{"compound": "TaAu2", "space_group": "I4/mmm", "system": "(110) surface", "method": "r2SCAN+rVV10", "surface energy [J/m²]": 1.45}
{"compound": "Sc15Os5C19", "space_group": "Cm", "method": "r2SCAN+rVV10", "shear modulus [GPa]": 115, "Young's modulus [GPa]": 289}
{"compound": "InGa3N4", "space_group": "P-43m", "system": "temperature: 300", "experiment": "In0.25Ga0.75N (alloy, P63mc): thermal conductivity = 2.8 W/(m K) (film, 608 nm, 295 K, time-domain thermoreflectance)", "method": "HSE", "lattice thermal conductivity along c at 300 K by the Boltzmann equation in HSE06 [W/(m K)]": 95.98}
{"compound": "ScSbO4", "space_group": "P21/c", "method": "r²SCAN", "computed least direct gap [eV]": 3.00}